DFT results

Ag1 Au4 Sb1 Sn2 in Pmm2
functional: r2SCAN
mean atomic volume: 22.5 Å^3/atom

Co2 Ir1 Nb2 Ru3 in Pmm2, at 5 GPa
functional: PBEsol
mean atomic volume: 13.3 Å^3/atom

N3 Nb2 V1 in R32, +2.4% uniaxial strain along [1-100], other dimensions held
functional: WC
density of states within about 0.2 eV of the Fermi energy: 0.150 states/eV per atom

Br4 Cl2 Ge3 in P3̄m1
functional: LDA
electron effective mass m*: 0.41 m_e

CrMoO3 in R-3c
functional: PET-OMat-S (machine-learned potential)
mean atomic volume: 11.9 Å^3/atom

C1 Lu2 N2 O2 in P3̄m1
functional: r2SCAN
theoretical minimum vertical band gap: 4.281 eV

LiCuS in Cmcm
functional: PBEsol
mean atomic volume: 14.3 Å^3/atom

Se3 Sr1 Zr1 in Pnma
functional: PBEsol
formation energy from the elements: -1.63 eV per atom

Cu2HgGeSeTe3 in Cm, +2.4% biaxial strain in the (001) plane
functional: r2SCAN
a-axis length: 8.816 Å
b-axis length: 8.835 Å
c-axis lattice parameter: 7.165 Å
density: 6.458 g/cm^3
average distance from each atom to its closest neighbor: 2.539 Å
smallest first-neighbour distance of mercury: 2.803 Å

NdTe3 in Cmcm
functional: BEEF-vdW
formation energy from the elements: -0.98 eV per atom

Cd2 Mg1 Se4 Zn1 in P4̄2m
functional: AM05
K0: 52 GPa

Ga1 Nb2 Si1 in P6₃/mmc
functional: PBEsol
theoretical band gap Eg: 0.00 eV

Ga2 Mg3 N8 P2 Zn1 in P1
functional: PBEsol
hole effective mass (harmonic mean over directions): 1.296 m_e

Be1 Te3 Zn2 in Cmc2₁
functional: r2SCAN
mean atomic volume: 26.5 Å^3/atom

Mg4 Pt1 Rh1 in Cmmm
functional: HSE06
density of states within about 0.2 eV of the Fermi energy: 0.172 states/eV per atom

Bi1 Co1 O6 Sr2 in I4/m
functional: PBEsol
mean atomic volume: 12.7 Å^3/atom

Mo1 Se8 Ti2 Zr1 in C2/m
functional: LDA
magnetic moment per atom: 0.07 μB/atom

Bi2 S7 Sr2 in Imma, at 2 GPa
functional: r2SCAN
remark: doubtful: the cell's symmetry or starting geometry may have kept it from a lower structure
mean atomic volume: 25.8 Å^3/atom

Ag2 Cu1 Mg3 Y3 in P6̄2m
functional: PET-MAD-S 1.6 (machine-learned potential)
mean atomic volume: 22.9 Å^3/atom

Sr2AgAuO4 in C2/m
functional: HSE06
remark: doubtful: two programs disagree under PBEsol
hole effective mass (harmonic mean over directions): 0.839 m_e

wurtzite GaAs in P6₃mc, +1.8% shear strain between [0001] and [1-100]
functional: TPSSh
theoretical minimum vertical band gap: 1.160 eV
optical transition energy (median): 4.408 eV
experiment: unstrained GaAs (zincblende, F-43m): band gap 1.42 eV (300 K, spectroscopic ellipsometry)

Cu2 Pd3 in R3̄m
functional: PBEsol
C33: 312.9 GPa
C44: 58.16 GPa
Poisson's ratio (Voigt–Reuss–Hill average): 0.342
isotropic aggregate VP: 5.033 km s⁻¹
S-wave velocity of the polycrystalline material: 2.469 km s⁻¹
Debye temperature ΘD from the average sound velocity: 347.5 K

Al1 B1 Ga4 N6 in P3m1
functional: PBEsol
remark: doubtful: the cell is unstable against strain in DFT
C44: 93.68 GPa
Poisson's ratio (Voigt–Reuss–Hill average): 0.350
Vickers hardness HV from an empirical formula: 10.34 GPa
isotropic aggregate VP: 7.430 km s⁻¹
S-wave velocity of the polycrystalline material: 3.569 km s⁻¹
Debye temperature ΘD from the average sound velocity: 548.8 K

LiYbO2 in R-3m
functional: PBEsol
remark: 4f levels left out
hole effective mass (harmonic mean over directions): 1.621 m_e
isotropic shear modulus μ (Hill approximation): 50.44 GPa
VRH-averaged elastic modulus E: 129.4 GPa
C11: 272.5 GPa
C12: 78.46 GPa

I1 K1 O6 Pt1 in P312
functional: HSE06
theoretical band gap Eg: 3.49 eV

FeCo7 in Fmmm
functional: PET-OMat-S (machine-learned potential)
K0: 178 GPa

TiZnAl in P63/mmc, -1% uniaxial strain along [1-100]
functional: PBEsol
E_strain: 0.987 meV per atom
σ (uniaxial, tension positive): -2.119 GPa

MgCd3Nb4Bi4 in Amm2, on the lattice of MgCd3Hf4Bi4
functional: PBEsol
remark: doubtful
density of states within about 0.4 eV of the Fermi energy: 0.523 states/eV per atom

CmCl₃ in P6₃/m
functional: r2SCAN
mean atomic volume: 25.2 Å^3/atom

Ba1 Ca1 Ir3 Rh1 in R3̄m
functional: PET-MAD-S 1.6 (machine-learned potential)
remark: without LO-TO splitting
top zone-centre optical mode: 205 1/cm

In1 N2 S1 Ti4 in P6̄m2, -1.2% biaxial strain in the (11-20) plane
functional: r2SCAN
density of states within about 0.2 eV of the Fermi energy: 0.521 states/eV per atom
E_strain: 4.175 meV per atom
mean biaxial stress (tension positive): -4.277 GPa

In4 N3 P1 in Cc
functional: GFN1-xTB (tight binding)
mean atomic volume: 19.6 Å^3/atom